Computed values

tetragonal Sr2ZrPbO6 (#123)
functional: HSE06@PBE
calculated band gap: 3.1 eV

cubic Sc3AlN4 (#221)
functional: DFT-HSE06
calculated Eg (direct): 1.472 eV

orthorhombic SnSiO4 (#65), +0.8% biaxial strain in the (100) plane
functional: DFT-PBE
unit-cell edge length a: 6.303 Å
lattice constant b: 6.559 Å
unit-cell edge length c: 3.004 Å
density: 5.636 g cm⁻³
mean nearest-neighbour distance: 1.858 Å
minimum first-shell coordination distance d_min of Sn: 2.040 Å

AlPO4 (I-4), +1.2% uniaxial strain along [110]
functional: MACE-MPA-0 (machine-learned potential)
cell volume per atom: 17 A^3/atom
expt.: unstrained AlPO4 (P3221): volume = 12.88 Å³/atom (298 K, diffraction)

orthorhombic BaCaZr2O6 (#44)
functional: DFT-PBE
lowest zone-center optical phonon frequency (negative if imaginary): -62.23 cm^-1
mean high-frequency relative permittivity: 4.761
long-wavelength index of refraction (isotropic average): 2.182

orthorhombic Al4P3As (#38)
functional: SevenNet-l3i5 (machine-learned potential)
Hill shear modulus: 38.45 GPa
E_VRH: 99.77 GPa
ν (Hill average): 0.297
empirically predicted hardness HV: 5.806 GPa
longitudinal wave velocity of the polycrystalline aggregate: 7.057 km s⁻¹
vt (polycrystal): 3.790 km s⁻¹

trigonal CdBe5Se6 (#156)
functional: DFT-PBEsol
elastic stiffness constant C13: 34.89 GPa
elastic stiffness constant C33: 172.4 GPa
elastic stiffness constant C44: 31.84 GPa
ν (Hill average): 0.263
longitudinal wave velocity of the polycrystalline aggregate: 5.161 km s⁻¹
vt (polycrystal): 2.926 km s⁻¹

ScYTa2O8 (C2)
functional: DFT-PBE
remark: without LO-TO splitting
highest-frequency Γ mode without LO–TO splitting: 789 cm^-1

rhombohedral SnSi5C6 (#146), +1.6% biaxial strain in the (0001) plane, other dimensions held
functional: DFT-PBEsol
hole effective mass (harmonic mean over directions): 0.592 mₑ
E(ε) − E(0): 9.440 meV atom⁻¹
mean in-plane stress σ∥ (positive = tensile): 8.264 GPa

rock-salt vanadium carbide
functional: DFT-PBEsol
remark: doubtful
Hill shear modulus: 225.2 GPa
ν (Hill average): 0.221
longitudinal wave velocity of the polycrystalline aggregate: 10.26 km s⁻¹
vt (polycrystal): 6.136 km s⁻¹
Debye temperature from elastic constants: 981.4 K
expt.: shear modulus = 157 GPa (298 K), Poisson's ratio = 0.22 (cubic)

orthorhombic BaSrGa4 (#47)
functional: DFT-PBE
density of electronic states g(E) within roughly 0.2 eV on either side of the Fermi level: 0.484 states/eV per atom
Hill shear modulus: 27.82 GPa
E_VRH: 67.34 GPa

orthorhombic PtSi (Pnma)
functional: r²SCAN+rVV10
density of electronic states g(E) within roughly 0.4 eV on either side of the Fermi level: 0.237 states/eV per atom

rhombohedral NaAgTa2O6 (#146)
functional: DFT-PBE
cell volume per atom: 12 A^3/atom

GaP (gallium phosphide)
functional: DFT-PBEsol
calculated Eg (direct): 1.810 eV
expt.: smallest direct gap = 2.89 eV (zincblende, 0 K)

rhombohedral TaWCo3Cu (#160)
functional: DFT-PBEsol
density of electronic states g(E) within roughly 0.2 eV on either side of the Fermi level: 1.285 states/eV per atom

rhombohedral NiCu3 (#166), -1% biaxial strain in the (0001) plane
functional: DFT-PBE
density of electronic states g(E) within roughly 0.2 eV on either side of the Fermi level: 0.501 states/eV per atom
⟨vF⟩: 5.561 10⁵ m/s

monoclinic Si2CO6 (#5), +2.4% uniaxial strain along [010], other dimensions held
functional: GW (G₀W₀@PBE)
calculated band gap: 9.2 eV

trigonal WMoSe2Te2 (#156)
functional: HSE06@PBE
calculated Eg (direct): 1.768 eV

delafossite cuprous aluminate (#166), +0.8% biaxial strain in the (0001) plane
functional: WC
cell volume per atom: 10 A^3/atom
expt.: unstrained CuAlO2 (R-3m): volume = 10.04 Å³/atom (diffraction)

triclinic BaSr3Cr4O12 (#1)
functional: PBE+U
magnetic moment: 0.4 Bohr magnetons per atom

rhombohedral VWN2 (#166), at 5 GPa
functional: DFT-r2SCAN
remark: doubtful
density of electronic states g(E) within roughly 0.2 eV on either side of the Fermi level: 0.751 states/eV per atom
⟨vF⟩: 3.680 10⁵ m/s

hexagonal Hf3P2S3 (#189), +2.4% uniaxial strain along [11-20]
functional: SevenNet-l3i5 (machine-learned potential)
E(ε) − E(0): 5.469 meV atom⁻¹
uniaxial stress σ (positive in tension): 3.768 GPa

trigonal HfZrTiN3 (#156), +2.4% uniaxial strain along [11-20]
functional: PET-OMat-S (machine-learned potential)
E(ε) − E(0): 6.394 meV atom⁻¹
uniaxial stress σ (positive in tension): 7.586 GPa

wurtzite BAs (P63mc), +2% biaxial strain in the (0001) plane, other dimensions held
functional: CHGNet 0.3.0 (machine-learned potential)
E(ε) − E(0): 6.971 meV atom⁻¹
mean in-plane stress σ∥ (positive = tensile): 3.881 GPa

monoclinic BaBiO3 (C2/m), -1.2% biaxial strain in the (010) plane
functional: DFT-PBEsol
density of electronic states g(E) within roughly 0.2 eV on either side of the Fermi level: 0.037 states/eV per atom
E(ε) − E(0): 3.577 meV atom⁻¹
mean in-plane stress σ∥ (positive = tensile): -2.734 GPa

Ru3Rh (P-6m2), on the lattice of Ru3Co
functional: DFT-PBE
density of electronic states g(E) within roughly 0.2 eV on either side of the Fermi level: 0.820 states/eV per atom
⟨vF⟩: 5.489 10⁵ m/s

rhombohedral MgZnHf2O6 (#146), -2.4% biaxial strain in the (0001) plane, other dimensions held
functional: DFT-PBEsol
effective mass of electrons: 1.57 mₑ

MnTe (Fm-3m), no spin
functional: PW91
remark: doubtful: it includes the strain energy of another functional's geometry
ΔE vs. FM start: 1441 meV per Mn atom

B3AlP2Sb2 (Amm2)
functional: DFT-PBE
E_form: 0.2 eV/atom

orthorhombic YAlO3 (yttrium orthoaluminate) (#74)
functional: DFT-PBEsol
calculated Eg (direct): 4.340 eV

monoclinic GeSn2N4 (#6)
functional: DFT-PBEsol
remark: doubtful
E_form: 0.1 eV/atom

trigonal Fe3Co2Mn (#164), +1% biaxial strain in the (0001) plane
functional: DFT-PBEsol
density of electronic states g(E) within roughly 0.2 eV on either side of the Fermi level: 0.977 states/eV per atom
spin polarization near the Fermi level: 30.86 %
highest spin moment of any atom: 2.554 μ_B
E(ε) − E(0): 2.743 meV atom⁻¹
mean in-plane stress σ∥ (positive = tensile): 4.077 GPa